Hf2VCN2 in P3m1 was studied in PBE, where its ρλ figure of merit for c-axis transport equals 25.53 10⁻¹⁶ Ω m².
cubic potassium chlorostannate in Fm-3m ([111] axis strained uniaxially by +1%) was studied in PBEsol, where its volume per atom equals 27.5 A^3/atom. In the lab, unstrained K2SnCl6 (Fm-3m) shows a volume of 27.64 Å³/atom (diffraction).
A 2D form of cobalt(IV) oxide (+3.2% in-plane uniaxial strain perpendicular to the shortest lattice vector) was studied in WC, where its work function equals 7.73 eV.
Within r2SCAN, In2GaAl3P6 in P-4m2 (-3% (110) biaxial strain) is found to have a volume per atom of 21.4 A^3/atom.